DFT results

SevenNet-0 (machine-learned potential) run on magnesium indium silicide (Mg9InSi2) [P4/mmm] (remark: without LO-TO splitting) finished: maximum zone-center phonon frequency (no LO-TO splitting) = 233 1/cm
PBEsol+SOC run on Ga2FeAsS3 [Cm] (remark: not the ground state) finished: net spin moment = 0.62 Bohr magnetons per atom
GFN1-xTB (tight binding) run on wurtzite BP, uniaxial [11-20] strain of +0.8% finished: mean atomic volume = 12.1 Å3/atom; vs experimental value: unstrained BP (F-43m): volume = 11.77 Å³/atom (diffraction)
PBEsol run on AlGa3PAsSb2 [Pm] finished: bulk elastic modulus = 62 GPa
WC run on Ba3SrCl4Br4 [I4mm] (remark: doubtful: it includes the strain energy of another functional's geometry) finished: formation energy from the elements = -2.47 eV atom⁻¹
r2SCAN-L run on intermetallic Mg5PdIn [P4/mmm] finished: mean atomic volume = 20.9 Å3/atom
HSE06+D3 run on SiF4 [I-43m], at 2 GPa (remark: doubtful: two programs disagree under rVV10) finished: (V − V0)/V0 = -14.11 %
HISS run on CuGa2AsSeS [C222_1] finished: calculated VBM–CBM gap = 1.56 eV
PET-MAD-S 1.6+D3(BJ) (machine-learned potential) run on gallium aluminum arsenide (Ga2AlAs3) [C222] finished: bulk elastic modulus = 69 GPa
PET-OMat-S (machine-learned potential) run on sodium potassium selenide (NaKSe) [P4/nmm] (remark: without LO-TO splitting) finished: maximum zone-center phonon frequency (no LO-TO splitting) = 198 1/cm
PBEsol run on intermetallic Mg2LiNi [P4/mmm] finished: electrical resistivity at 300 K = 13.9 μΩ-cm
r²SCAN run on zirconium cobalt selenide (Zr6CoSe2) [P-62m] finished: density of states within about 0.2 eV of the Fermi energy = 0.559 states/eV per atom